Relaxed structures from a DFT study of rutile GeO2 (P42/mnm) with Hf on 4.17% of the Ge sites (1.5×10²¹ cm⁻³); periodic array of neutral dopants, at the undoped r2SCAN lattice

They can include metastable forms, forms that only their symmetry keeps from distorting, and reference structures, such as a clean host or a free molecule. Many lattices were held, and may come from another functional.

A doped cell (23 Ge, 1 Hf and 48 O atoms), relaxed in r2SCAN on the undoped crystal's lattice:
72
Lattice="0 8.8233 0 -8.8233 0 0 4.4117 4.4117 8.6103" pbc="T T T"
O -3.036 1.328 0.001
O -7.396 1.426 0.001
O -1.333 3.034 0.001
O -5.726 3.096 0.001
Ge -4.412 4.408 0.001
Ge -0.001 4.41 0.001
O -3.1 5.722 0.001
O -7.495 5.788 0.001
O -1.43 7.392 0.001
O -5.79 7.49 0.001
Ge -4.414 8.821 0.001
Hf 0.001 8.818 0.001
O -5.26 0.864 1.437
Ge -6.583 2.24 1.445
O -7.959 3.562 1.437
O -3.555 3.55 1.435
O -5.271 5.266 1.434
O -0.867 5.257 1.437
Ge -2.244 6.579 1.445
O -3.567 7.955 1.437
Ge -2.221 2.217 1.457
Ge -6.604 6.6 1.457
O -0.897 0.894 1.567
O -7.928 7.924 1.57
O -5.752 3.071 2.876
O -1.364 3.085 2.884
Ge -4.413 4.409 2.859
Ge -0.001 4.409 2.876
O -3.074 5.748 2.876
O 1.362 5.733 2.884
O -5.736 7.457 2.884
O -1.362 7.461 2.873
Ge -4.413 8.821 2.876
Ge -0.002 8.821 2.929
O -3.088 10.183 2.884
O 1.359 10.181 2.872
O -3.556 3.552 4.281
O 0.858 3.55 4.306
O -5.271 5.267 4.281
O -0.86 5.269 4.306
Ge -2.207 6.616 4.306
Ge 2.204 6.615 4.306
O -3.554 7.962 4.306
O 0.856 7.963 4.331
O -5.272 9.681 4.306
O -0.859 9.679 4.331
Ge -2.207 11.027 4.306
Ge 2.205 11.028 4.306
O -5.773 3.05 5.74
O -1.324 3.046 5.727
Ge -4.413 4.41 5.683
Ge -0.001 4.41 5.736
O -3.053 5.77 5.739
O 1.323 5.772 5.728
O -5.776 7.497 5.727
O -1.34 7.482 5.736
Ge -4.413 8.821 5.736
O -3.05 10.144 5.728
O 1.338 10.16 5.736
Ge -0.001 8.821 5.753
O 3.515 5.306 7.045
O -3.515 12.336 7.042
O -0.849 5.276 7.175
Ge 2.191 6.629 7.155
Ge -2.171 6.651 7.167
O -3.547 7.974 7.175
O 0.857 7.963 7.177
O -0.859 9.679 7.178
O 3.544 9.668 7.175
Ge -2.192 11.012 7.154
Ge 2.168 10.991 7.166
O 0.845 12.366 7.175
